Compound; Space group; Case; Theory; Remark; Static dielectric constant; lab value
spinel Ge₃N₄; -; under 10 GPa; GGA-PBEsol; -; 14.6; Ge3N4 (phase not stated): static permittivity 6.5 (film)
KCN; Pnma, No. 62; -; GGA-PBEsol; -; 2.7; KCN (Fm-3m): static permittivity 6.15 (298 K, at 2 MHz)
LuSr₂PO₆; Fm3̄m, No. 225; initial structure: R3̄; GGA-PBEsol; -; 20.8; -
Ca4Se3Te; I4/mmm; -; GGA-PBEsol; -; 13.0; -
CsCl-type KH; Pm3̄m, No. 221; -; LDA; -; 9.4; -
Ca2SbI; R-3m; -; GGA-PBEsol; -; 14.0; -
Mg2CdZnS4; Cm; -; r²SCAN; -; 7.5; -
NaSbS₂; R3m, No. 160; -; GGA-PBEsol; doubtful; 58.0; -
Al₂In₂P₃As; R3m, No. 160; uniaxial strain ∥ [0001]: +2%; r²SCAN; doubtful; 11.5; -
Al₂BeSiN₄; I4̄2m, No. 121; -; GGA-PBEsol; -; 8.9; -
scheelite-type LuVO4; I41/a; +1.5% shear strain between [100] and [001]; GGA-PBEsol; -; 16.9; -
ZnMg₂C₃N₆; C2/m, No. 12; -; GGA-PBEsol; doubtful: it relaxed to a cell whose proportions differ from the given one's by over 8%; 10.9; -
Al₂BaSe₄; Cccm, No. 66; -; r²SCAN; -; 8.2; -
CaBrF; F4̄3m, No. 216; -; r2SCAN+D3(BJ)-ATM; -; 27.5; -
Ca₂NI; P6₃/mmc, No. 194; under 1.5 GPa; GGA-PBEsol; -; 14.1; -
LaBa₂SbO₆; C2/m, No. 12; -; r²SCAN; -; 21.9; LaBa2SbO6 (R-3): static permittivity 15.8 (polycrystal, resonant modes of a filled microwave cavity)